{"formula": "monoclinic TaGd2O5", "sg": "No. 12", "xc": "PET-OMat, harmonic, on a structure that the potential relaxed and DFT didn't", "frequency of the softest zone-centre optic mode with a machine-learning interatomic potential (negative when imaginary) [cm-1]": 86, "highest Γ-point phonon frequency without LO-TO splitting (machine-learning potential) [cm-1]": 696, "MLIP-predicted frequency of the softest cell-doubling mode (negative for an unstable mode) [cm-1]": 45, "frequency of the most unstable phonon mode with a machine-learned interatomic potential (negative, or 0 if all modes are stable) [cm-1]": 0, "phonon ω_max (MLIP) [cm-1]": 696, "⟨ω_ph⟩ (ML potential) [cm-1]": 301}
{"formula": "CuFeSc2O5", "sg": "P-6m2", "xc": "r2SCAN+U+rVV10", "calculated density [g/cc]": 4.47, "decomposition energy ΔE_d (compound minus competing phases) [meV per atom]": 29}
{"formula": "orthorhombic BiTlO4", "sg": "No. 43", "xc": "r2SCAN", "total magnetic moment per atom [μB/atom]": 0.00}
{"formula": "orthorhombic Re2BiKO6", "sg": "No. 31", "xc": "r2SCAN+rVV10", "formation energy from the elements [eV atom⁻¹]": -1.56}
{"formula": "Na2CdZnBr4", "sg": "I-42m", "xc": "r2SCAN", "calculated density [g/cc]": 3.32, "decomposition energy ΔE_d (compound minus competing phases) [meV per atom]": 193, "atomization energy per atom [eV atom⁻¹]": 2.36}
{"formula": "monoclinic LiBa2LaBe2C6O18", "sg": "No. 5", "xc": "r2SCAN", "formation energy from the elements [eV atom⁻¹]": -2.24}
{"formula": "BaWC2", "sg": "P1", "xc": "r2SCAN+rVV10", "formation energy from the elements [eV atom⁻¹]": -0.08}
{"formula": "monoclinic Fe3BiO6", "sg": "No. 7", "xc": "r2SCAN+U+rVV10", "atomic volume [Å^3/atom]": 11.2}
{"formula": "cubic TiCa4As4", "sg": "No. 218", "xc": "r2SCAN", "shear modulus [GPa]": 28, "E-modulus [GPa]": 70}
{"formula": "tetragonal CoW2B2", "sg": "No. 127", "xc": "r2SCAN", "total magnetic moment per atom [μB/atom]": 0.00}
{"formula": "Ga2SiTe5", "sg": "C2/m", "xc": "r2SCAN+rVV10", "formation energy from the elements [eV atom⁻¹]": -0.21}
{"formula": "triclinic C4N5S3", "sg": "No. 2", "measured": "volume 14.26 Å³/atom (293 K, diffraction)", "xc": "r2SCAN+rVV10", "atomic volume [Å^3/atom]": 13.6}